Simulation summary

Compound, Space group, System, Theory, Theoretical VBM–CBM gap [eV], experimental value
Sc5Sb4S, I4/mmm, "(110) facet, film thickness 5.7 Å", DFT (r2SCAN), 0.0, -
BaAuIn2Ge, I4mm, "(100) surface, 4.7 Å film", HSEsol, 0.0, -
zinc tin oxide (ZnSnO3), R-3c, -, DD-r²SCANH, 3.9, "ZnSnO3 (R-3): band gap = 3.7 eV (powder, optical absorption)"
In2ZrCl6, C2/m, -, hybrid DFT (HSE06), 3.3, -
Pt5NiGeSi2, Amm2, -, DFT-PBEsol, 0.0, -
Ca3SbBr3, Pm-3m, -, HSEsol, 2.4, -
FeCo6Ni2, -, "(001) film, about 10 Å thick (on the ordered crystal's own axes)", hybrid DFT (HSE06), 0.0, -
TiVCrMn intermetallic, F-43m, -, DFT (LDA), 0.0, -
NiAuSn3, P21/c, "(001) surface, 8.4 Å film", DFT (LDA), 0.0, -
tantalum oxide (TaO2), I41/a, "(110) facet, film thickness 3.4 Å", hybrid DFT (HSE06), 0.0, "TaO2 (P42/mnm): band gap = 0.3 eV (film, spectroscopic ellipsometry)"
scandium niobium boride (ScNb2B4), Immm, "(010) facet, film thickness 6.7 Å", r²SCAN+rVV10, 0.0, -
SrMg2Zn2 intermetallic, I4/mmm, "(100) facet, film thickness 11.0 Å", HSEsol, 0.0, -